Computed values

| compound | space group | system | theory | remark | result | experimental value |
|---|---|---|---|---|---|---|
| CsCl-type TlI | Pm-3m | - | AM05 | too near zero to be told from an imaginary frequency | TO phonon at Γ 16.9 cm⁻¹ | zone-centre TO phonon 53 cm⁻¹ (CsCl type, infrared absorption) |
| zinc-blende CuI | - | using the r2SCAN-rVV10 relaxed structure | r²SCAN+rVV10 with independent particles and G0W0's gap, at 589 nm | - | birefringence 0.000 | - |
| A15 Mo₃Al | - | - | SCAN | - | volume 15.0 Å³/atom | - |
| Zn₂Te₃O₈ | #15 | - | revPBE+D3 | - | energy of formation -1.09 eV/atom | formation enthalpy -1722 kJ/mol (powder, 298.15 K, acid-solution calorimetry in 5 N HCl) |
| CuSO₄ | #62 | - | r²SCAN0 | - | spin moment of Cu 0.83 μB | ordered moment 0.83 μB (for Cu, 4.2 K) |
| thortveitite-type Mn₂P₂O₇ | - | - | revPBE | - | energy of formation -1.85 eV/atom | - |
| B2 HfRu | - | - | r²SCAN+D3 | - | lattice constant a 3.218 Å | a = 3.225 Å (diffraction) |
| carlinite (Tl₂S) | - | - | vdW-DF2 | it relaxed far from the starting structure | energy of formation -0.48 eV/atom | Tl2S (R-3): formation enthalpy -97.1 kJ/mol, or -0.335 eV/atom (298 K) |
| CdCl2-type NiCl₂ | - | - | HSE06 | - | lattice constant a 3.493 Å; lattice constant c 19.889 Å | a = 3.47 Å |
| W₅B₂₁ | #176 | - | rev-vdW-DF2 | - | bulk modulus 286 GPa | - |
| B2 YMg | #221 | - | r²SCAN+D4 | - | energy of formation -0.13 eV/atom | formation enthalpy -25.2 kJ/mol, or -0.1306 eV/atom (powder) |
| Ca4GdO(BO3)3 | Cm | - | LAK | - | isotropic shear modulus 45.1 GPa; isotropic Young's modulus 119 GPa; isotropic Poisson's ratio 0.318; elastic constant C11 175 GPa; elastic constant C12 69.4 GPa; elastic constant C13 85.5 GPa | - |
| NbSe₃ | #11 | - | LDA | - | net moment 0.00 μB/atom | - |
| D022 VAl₃ | - | - | r²SCAN+D3 | - | lattice constant a 3.722 Å; lattice constant c 8.191 Å | a = 3.78, c = 8.33 Å (D0_22) |
| NaBrO₃ | #198 | - | PBE+D3 | - | static permittivity 6.2 | static permittivity 5.7 (298 K, constant stress, at 1 kHz) |
| Rb2ZrF6 | P-3m1 | - | B3LYP | - | volume 18.6 Å³/atom | volume 17.60 Å³/atom (diffraction) |
| epsilon-FeSi | - | - | BLYP | - | bulk modulus 173 GPa | bulk modulus 184.7 GPa (B20, powder, 300 K, X-ray diffraction in diamond anvil cell) |
| Gd(NO3)(OH)2 | P21 | - | BLYP | - | volume 11.1 Å³/atom | volume 10.11 Å³/atom (296 K, diffraction) |
| hexagonal WC | P-6m2 | - | AM05 | - | elastic constant C33 1000 GPa; elastic constant C44 327 GPa; elastic constant C66 247 GPa | C33 972 GPa (single crystal), C44 328 GPa (single crystal, ultrasonic pulse-echo) |
| AlB2-type LuB₂ | #191 | - | PBEsol | - | lattice constant a 3.210 Å; lattice constant c 3.652 Å | a = 3.246, c = 3.704 Å (hexagonal) |
| Mn3O4 | I41/amd | on the r2SCAN+U structure | G0W0@r²SCAN with spin-orbit coupling | - | computed band gap 2.23 eV | - |
| NaCl-type RbBr | - | - | r²SCANh | - | lattice constant a 6.923 Å | a = 6.86 Å |
| rock-salt CaSe | #225 | - | revPBE+D3 | without LO-TO splitting | top optical phonon 192 cm-1 | highest zone-centre phonon 168 cm⁻¹ (single crystal, infrared reflection) |
| rock-salt LiBr | #225 | - | PBEsol | - | electronic permittivity 3.56 | electronic permittivity 3.17 |